Y3ScGeBiTe2 (Pm, No. 6)
functional: PET-MAD-S 1.6 (machine-learned potential)
Voigt–Reuss–Hill shear modulus: 36.10 GPa
isotropic Young's modulus in the Voigt–Reuss–Hill (VRH) scheme: 88.90 GPa
frequency of the highest optical mode at Γ in the computed cell: 211.5 cm^-1
mixing enthalpy with respect to P2/m Sc4GeBiTe2 and P2/m Y4GeBiTe2: 14.68 meV/atom
ν (Hill average): 0.231
speed of sound (longitudinal, polycrystalline): 4.070 km/s

SnAl3PdMg3Ge (P-6, No. 174)
functional: MACE-MPA-0 (machine-learned potential)
Voigt–Reuss–Hill shear modulus: 25.83 GPa
isotropic Young's modulus in the Voigt–Reuss–Hill (VRH) scheme: 68.87 GPa
frequency of the highest optical mode at Γ in the computed cell: 293.4 cm^-1
mixing enthalpy with respect to P-62m Mg3PdAl3Ge2 and P-62m Mg3PdAl3Sn2: 5.423 meV/atom
ν (Hill average): 0.333
speed of sound (longitudinal, polycrystalline): 4.874 km/s

GaAlZnSe4 (Imma, No. 74)
functional: GGA-PBEsol
Voigt–Reuss–Hill shear modulus: 31.82 GPa
isotropic Young's modulus in the Voigt–Reuss–Hill (VRH) scheme: 83.26 GPa
mixing enthalpy with respect to Fd-3m ZnGa2Se4 and Fd-3m ZnAl2Se4: 0.876 meV/atom
ν (Hill average): 0.308
speed of sound (longitudinal, polycrystalline): 4.644 km/s
aggregate shear-wave velocity V_S: 2.445 km/s

AlSb (F-43m)
functional: SOGGA11
Voigt–Reuss–Hill shear modulus: 24.92 GPa
isotropic Young's modulus in the Voigt–Reuss–Hill (VRH) scheme: 65.00 GPa
elastic stiffness c11: 78.25 GPa
elastic stiffness c12: 43.88 GPa
elastic stiffness c44: 31.96 GPa
frequency of the highest optical mode at Γ in the computed cell: 343.6 cm^-1
expt.: shear modulus 31.9 GPa, Young's modulus 83 GPa (polycrystal, 298 K), C11 89.39 GPa (sphalerite, 300 K, ultrasonic wave propagation), C12 43.4 GPa, C44 41.55 GPa (sphalerite, 300 K, ultrasonic wave propagation)

Hf2CrIr (P4/mmm)
functional: MACE-MPA-0 (machine-learned potential)
Voigt–Reuss–Hill shear modulus: 66.01 GPa
isotropic Young's modulus in the Voigt–Reuss–Hill (VRH) scheme: 173.2 GPa
elastic stiffness c11: 245.0 GPa
elastic stiffness c12: 125.4 GPa
elastic stiffness c13: 103.8 GPa
elastic stiffness c33: 230.9 GPa

FeMgRbCsH6 (P3m1, No. 156)
functional: PET-OMat-S (machine-learned potential)
Voigt–Reuss–Hill shear modulus: 10.82 GPa
isotropic Young's modulus in the Voigt–Reuss–Hill (VRH) scheme: 27.62 GPa
frequency of the highest optical mode at Γ in the computed cell: 1538 cm^-1
mixing enthalpy with respect to P-3m1 Rb2MgFeH6 and P-3m1 Cs2MgFeH6: 1.454 meV/atom
ν (Hill average): 0.276
speed of sound (longitudinal, polycrystalline): 3.360 km/s

BaSe3 (Cmcm, No. 63)
functional: GGA-PBEsol
Voigt–Reuss–Hill shear modulus: 8.51 GPa
isotropic Young's modulus in the Voigt–Reuss–Hill (VRH) scheme: 22.46 GPa
ν (Hill average): 0.320

Ga2PbBr6 (R3)
functional: MACE-MPA-0+D3(BJ) (machine-learned potential)
Voigt–Reuss–Hill shear modulus: 5.55 GPa
isotropic Young's modulus in the Voigt–Reuss–Hill (VRH) scheme: 13.73 GPa
elastic stiffness c11: 18.02 GPa
elastic stiffness c12: 5.02 GPa
elastic stiffness c13: 2.63 GPa
elastic stiffness c33: 21.54 GPa

Sc3Sb2Te (C2/m, No. 12)
functional: PET-MAD-S 1.6 (machine-learned potential)
Voigt–Reuss–Hill shear modulus: 37.38 GPa
isotropic Young's modulus in the Voigt–Reuss–Hill (VRH) scheme: 93.65 GPa
ν (Hill average): 0.253
speed of sound (longitudinal, polycrystalline): 4.547 km/s
aggregate shear-wave velocity V_S: 2.616 km/s
Debye temperature from elastic constants: 293.4 K

ZnInGaSnN4 (Pm)
functional: GAM
Voigt–Reuss–Hill shear modulus: 67.95 GPa
isotropic Young's modulus in the Voigt–Reuss–Hill (VRH) scheme: 170.9 GPa
frequency of the highest optical mode at Γ in the computed cell: 614.9 cm^-1
mixing enthalpy with respect to Pmm2 ZnGa2SnN4 and Pmm2 ZnIn2SnN4: 7.007 meV/atom
ν (Hill average): 0.258
speed of sound (longitudinal, polycrystalline): 5.831 km/s

ZrHfSi4C6 (Cm, No. 8)
functional: HSE
Voigt–Reuss–Hill shear modulus: 74.86 GPa
isotropic Young's modulus in the Voigt–Reuss–Hill (VRH) scheme: 199.2 GPa
mixing enthalpy with respect to Imm2 ZrSi2C3 and Imm2 HfSi2C3: 0.442 meV/atom
ν (Hill average): 0.330
speed of sound (longitudinal, polycrystalline): 7.509 km/s
aggregate shear-wave velocity V_S: 3.779 km/s

Li2B2Se3S (C2, No. 5)
functional: MACE-MPA-0 (machine-learned potential)
Voigt–Reuss–Hill shear modulus: 26.74 GPa
isotropic Young's modulus in the Voigt–Reuss–Hill (VRH) scheme: 69.39 GPa
frequency of the highest optical mode at Γ in the computed cell: 626.0 cm^-1
mixing enthalpy with respect to I-42d LiBSe2 and I-42d LiBS2: 8.365 meV/atom
ν (Hill average): 0.297
speed of sound (longitudinal, polycrystalline): 5.031 km/s